Computed values

Calculations on PdCu₂Al₃ [P4/mmm, tetragonal] ((001) biaxial strain, ε = +1.6%) with HSE12 yield a computed electronic band gap of 0.00 eV.
With HSE06, we obtain for CeLuK₂F₈ [P4/mmm, tetragonal] a computed electronic band gap of 3.88 eV.
With DD-r2SCANH, we obtain for montroydite (HgO) [Pnma] a computed Eg^dir of 2.902 eV and a median optical excitation energy of 7.114 eV.
Calculations on VPt₃Se₆Te₂ [P3m1, trigonal] (ε_[112̄0] = +2%, uniaxial) with r2SCAN+D3(BJ) (remark: doubtful: the cells may differ in a second way, such as a distortion that only some of them made, so their differences needn't come from the stated change) yield a density of states N(E) averaged over approximately EF ± 0.4 eV of 0.344 states/eV per atom.
Calculations on Cd₃S₂Se [P4̄m2, tetragonal] with HSE06 yield a volume of 26.7 Å³ per atom.
With r2SCAN+rVV10, we obtain for ZrFe2Sb [P63/mmc] (remark: not the ground state) a volume of 16.7 Å³ per atom.
With RS-DDH, we obtain for ScGa₃Al₂N₆ [C222, orthorhombic] a computed Eg^dir of 4.417 eV.
Calculations on Cs3LiPd2H4 [Amm2] with PBEsol yield a computed electronic band gap of 0.33 eV.
With evGW@r2SCAN, we obtain for Sr₃MoO₆ [C2/m, monoclinic] (pressure: 20 GPa) a threshold energy for strong absorption (10 per micrometer) of 5.193 eV, an optical reflectance for 589 nm light of 12.28 %, a n(589 nm) of 2.079, a k (589 nm) of 0.000, a n(193 nm) of 2.405 and a k (193 nm) of 1.270.
Calculations on TaCo₂ [Fd3̄m, cubic] (NM calculation) with HSE06 yield a computed electronic band gap of 0.00 eV.
With PBEsol+SOC, we obtain for DyPtSb [I4̄m2, tetragonal] (ε_[001] = -1%, uniaxial) a magnetic moment of 0.00 μB per atom.
With rev-vdW-DF2, we obtain for SiSSe [P2₁/c, monoclinic] (ε_[001] = -2%, uniaxial) a volume of 24.6 Å³ per atom.
With PBEsol, we obtain for RuCo₃NiAg₃ [P1, triclinic] (P1 chemical order, 53% hetero-pairs) a crystal density of 10.37 g/cc, an average nearest-neighbor distance of 2.471 Å, a lattice parameter along the a axis of 4.886 Å, a unit-cell parameter b of 5.256 Å and a length of lattice vector c of 8.852 Å.
With PBEsol, we obtain for CdZnTe2 [Pna21] (-1.2% uniaxial strain along [001]) a me* of 0.08 m_e.
With PBEsol, we obtain for ordered In₀.₈Al₀.₂P₀.₆Sb₀.₄ [Imm2, orthorhombic] an elastic-constant Debye temperature TD of 259.4 K.
Calculations on LaSb₂ [P4/nmm, tetragonal] with MACE-MPA-0 (machine-learned potential) yield a ΔHf of -0.80 eV per atom. When LaSb2 (Cmce) is measured, the formation enthalpy is -276 kJ/mol (300 K, direct-reaction isoperibol calorimetry).
Calculations on Ti₃Nb₃Ir₂ [Pmm2, orthorhombic] with PBEsol yield a volume of 15.9 Å³ per atom.
Calculations on Hf₅MoCo₄ [P4/mmm, tetragonal] ([100]–[001] shear strain: +4.5%) with PBEsol+SOC yield a density of states N(E) averaged over approximately EF ± 0.2 eV of 0.907 states/eV per atom, a largest local spin magnetic moment μ_spin of 0.809 μ_B and a maximum absolute local orbital moment of 0.058 μ_B.
With PET-MAD-S 1.6+D3(BJ) (machine-learned potential), we obtain for Mg₅ZnS₄Te₂ [P3m1, trigonal] a bulk modulus K of 51 GPa.
With MACE-MPA-0 (machine-learned potential), we obtain for PtNi2Si4 [R-3m] (remark: without LO-TO splitting) a highest-frequency Γ mode without LO–TO splitting of 356 1/cm.
With HSE06, we obtain for Hf₄VMoN₄ [Cm, monoclinic] a volume of 12.6 Å³ per atom.
With RPA@r2SCAN, we obtain for TiMo₄ [I4/m, tetragonal] a ΔHf of -0.10 eV per atom.
Calculations on ordered LaPd₂Ga₀.₅Al₁.₅ [P4̄m2, tetragonal] (ε_[001] = -3.6%, uniaxial) with MS-PBEl yield a uniaxial stress σ (positive in tension) of -2.180 GPa.
With HSE12s+SOC, we obtain for L10 TiIr a volume of 14.7 Å³ per atom. Measurements on it find a volume of 14.74 Å³/atom (diffraction).
With r2SCAN+SOC, we obtain for Ba₅AgZn₄ [P4/mmm, tetragonal] a computed electronic band gap of 0.00 eV.
Calculations on Co2B [I4/mcm] (no spin) with PBEsol yield a lattice parameter along the a axis of 4.918 Å, a length of lattice vector c of 4.094 Å, a crystal density of 8.630 g/cc and an average nearest-neighbor distance of 2.085 Å. Experimentally, Co2B (I4/mcm) has a density of 8100 kg/m³. Experimentally, Co2B (tetragonal, I4/mcm) has a = 5.015, c = 4.22 Å.
With PBEsol, we obtain for hcp Cu ((0001) biaxial strain, ε = +4.5%) a density of states N(E) averaged over approximately EF ± 0.2 eV of 0.318 states/eV per atom, a mean carrier speed at the Fermi energy of 9.576 10⁵ m/s, a strain-induced change in total energy of 37.48 meV/atom and an average in-plane stress (σxx + σyy)/2 (tensile > 0) of 10.68 GPa.
Calculations on MgCu4Sn-type MgLaNi₄ (+3% (001) biaxial strain, out-of-plane dimension fixed) with LDA yield a density of states N(E) averaged over approximately EF ± 0.2 eV of 1.014 states/eV per atom.
Calculations on Ga₂Al₂BAs₅ [R3m, rhombohedral] with SevenNet-0 (machine-learned potential) yield a G_Hill of 29.40 GPa, a VRH-averaged elastic modulus E of 76.78 GPa, an elastic stiffness constant C11 of 106.0 GPa, an elastic stiffness constant C12 of 47.50 GPa, an elastic stiffness constant C13 of 40.06 GPa and an elastic stiffness constant C33 of 127.0 GPa.
With r2SCAN+D3(BJ), we obtain for AgTaI₆ [C2/m, monoclinic] a ΔHf of -0.68 eV per atom.
Calculations on Ag₃Cu₂NiSn₂ [R3m, rhombohedral] (pressure: 16 GPa) with PBEsol yield a volume of 14.3 Å³ per atom.
With SCAN, we obtain for ε1-Cu₃Ge an optical reflectance for 589 nm light of 51.31 %, a n(589 nm) of 2.938, a k (589 nm) of 2.938, a n(193 nm) of 1.476 and a k (193 nm) of 2.087.